Simulation summary

When Cd4SSe2Te (space group C2/m) is calculated with PET-OMAD-S (machine-learned potential), the shear modulus (Hill average) is 28.37 GPa, the Young's modulus (Hill average) is 73.58 GPa, the Poisson's ratio (Hill average) is 0.297, the longitudinal speed of sound in a polycrystal is 3.758 km/s, the transverse speed of sound in a polycrystal is 2.019 km/s and the elastic Debye temperature is 236.4 K.
When BaBSiH (space group P3m1) is calculated with PBEsol, the energy of formation is -0.2 eV/atom.
When CrAgCs2Cl6 (space group P-3m1) (uniaxially strained by +1% along [11-20]) is calculated with PET-OMat-S (machine-learned potential), the volume is 31 Å³/atom.
When MgPb4S4Se (space group Cm) is calculated with PBE, the hole mass (harmonic mean over directions) is 0.228 m_e.
When Ta2ZrC3 (space group P-3m1) (uniaxial strain ∥ [0001]: +2.4%, transverse dimensions constant) is calculated with r2SCAN+SOC, the density of states within about 0.2 eV of the Fermi level is 0.286 states/eV per atom, the energy relative to the unstrained cell is 11.13 meV/atom and the uniaxial stress, positive in tension is 12.61 GPa.
We ran r2SCAN+D4 on ZnCdSrAs2 (space group P3m1) (+2% (0001) biaxial strain) and found that its volume is 25 Å³/atom.
When ordered Hf0.75Zr0.25 (space group Pmm2) is calculated with PBEsol, the lattice constant a is 3.172 Å, the lattice constant b is 5.023 Å, the lattice constant c is 5.482 Å, the density is 11.92 g/cm³, the mean distance to the nearest neighbour is 3.105 Å and the shortest distance from Hf to its first shell of neighbours is 3.102 Å.
We ran PBE0 on AlInSc2N4 (space group I-4m2) (+1.6% (100) biaxial strain) and found that its theoretical band gap is 3.3 eV.
We ran PBEsol on AlGaCu2O4 (space group P-3m1) and found that its lattice constant a is 2.912 Å, its lattice constant c is 11.37 Å, its density is 5.726 g/cm³, its mean distance to the nearest neighbour is 1.875 Å, its shortest distance from Cu to its first shell of neighbours is 1.848 Å and its longest distance from Cu to its first shell of neighbours is 1.853 Å.
When Zr3Ga2 (space group P4/mbm) (+1.5% biaxial strain in the (001) plane, other dimensions held) is calculated with PET-OMAD-S (machine-learned potential), the energy relative to the unstrained cell is 6.606 meV/atom and the mean in-plane stress, positive in tension is 3.536 GPa.
We ran r2SCAN on Ge7Se6Te (space group C2/m) and found that its shortest distance from Se to its first shell of neighbours is 2.726 Å.
When Al3Ga3NAs5 (space group Pmm2) is calculated with PET-OMAD-S (machine-learned potential), the volume is 21 Å³/atom.
We ran HSEsol on a sheet of HAlO2 (+2.4% uniaxial strain in its plane, at right angles to a shortest lattice vector) (remark: doubtful: the run may have ended in a false, metastable or unconverged electronic or spin state) and found that its ionization energy is 7.1 eV.
When ordered W0.8Mo0.2N (space group P-6m2) is calculated with MACE-MPA-0 (machine-learned potential), the volume is 10 Å³/atom.
We ran RPBE on RuCoIrTiSi8 (space group Pmm2) and found that its density of states within about 0.4 eV of the Fermi level is 0.276 states/eV per atom.
We ran PBEsol on WP (tungsten monophosphide) (space group F-43m) and found that its density of states within about 0.2 eV of the Fermi level is 1.411 states/eV per atom, its mean Fermi velocity is 3.371 10⁵ m/s and its energy relative to the WC type structure is 1126 meV/atom.
Experimentally, GaSb (P63mc) has a band gap of 0.84 eV (nanostructure, monochromated valence EELS onset). We ran HSE06 on wurtzite gallium(III) antimonide (space group P6_3mc) and found that its theoretical band gap is 0.2 eV.
Measurements on unstrained ZnS (4-layer polytype, P63mc) find a volume of 19.81 Å³/atom (diffraction). When 4H-zinc(II) sulfide (space group P6_3mc) (+1.5% (0001) biaxial strain) is calculated with LDA, the volume is 19 Å³/atom.
We ran LDA on Ta3WSi2 (space group C2) (+1.2% shear strain between [001] and [010]) and found that its theoretical band gap is 0.0 eV.
In experiments on BaCl2 (Fm-3m), a = 7.34 Å (fluorite). In experiments on BaCl2 (Pnma), the density is 3.86 g/cm³ (anhydrous). When fluorite-type barium dichloride is calculated with PBE, the density is 3.453 g/cm³, the mean distance to the nearest neighbour is 3.192 Å, the lattice constant a is 7.371 Å and the mean distance from the Ba site to its 8 nearest neighbours is 3.192 Å.
When AgNi (space group R-3m) is calculated with PBE, the energy of formation is 0.3 eV/atom.
We ran r2SCAN+rVV10 on a nanosheet of ordered SnSe0.5Te0.5 and found that its electron affinity is 3.3 eV.
When TiPbO2Se (space group P4/mmm) is calculated with PBE, the bulk modulus is 104 GPa.
We ran PBE+D2 on a nanosheet of In2Te3 (indium sesquitelluride) (ε_biax = +1% in plane) and found that its density of states within about 0.2 eV of the Fermi level is 0.393 states/eV per atom.
We ran LAK on HfNiGeSi (space group Pmn21) (remark: doubtful: it includes the strain energy of another functional's geometry) and found that its energy of formation is -0.3 eV/atom.
When a nanosheet of WS2 (tungsten(IV) sulfide) (ε_biax = +0.5% in plane) is calculated with PBEsol, the electron affinity is 3.9 eV.
We ran r2SCAN on ThAu2Al2 (space group P4/nmm) (+1.5% biaxial strain in the (110) plane) and found that its density of states within about 0.2 eV of the Fermi level is 0.368 states/eV per atom, its energy relative to the unstrained cell is 5.575 meV/atom and its mean in-plane stress, positive in tension is 2.857 GPa.
When CrTiC2 (space group R-3m) is calculated with PBEsol, the lattice constant a is 2.930 Å, the lattice constant c is 14.43 Å, the density is 5.756 g/cm³, the mean distance to the nearest neighbour is 2.057 Å, the shortest distance from Ti to its first shell of neighbours is 2.113 Å and the longest distance from Ti to its first shell of neighbours is 2.113 Å.
When W3ZrSi4 (space group Pmm2) (in the ZrTi3Si4 lattice) is calculated with PBEsol, the density of states within about 0.2 eV of the Fermi level is 0.693 states/eV per atom.
We ran PET-MAD-S 1.6 (machine-learned potential) on CdSrLi2Sb2 (space group Pmc2_1) (remark: without LO-TO splitting) and found that its top optical phonon is 333 cm-1.
When a nanosheet of GeSe (germanium(II) selenide) is calculated with HSE06@PBE (remark: doubtful), the electron affinity is 3.5 eV.
When Pb2ZrTiO6 (lead zirconate titanate 50/50) (space group Pmm2) (-0.5% (001) biaxial strain) is calculated with r2SCAN (remark: doubtful), the hole mass (harmonic mean over directions) is 0.552 m_e.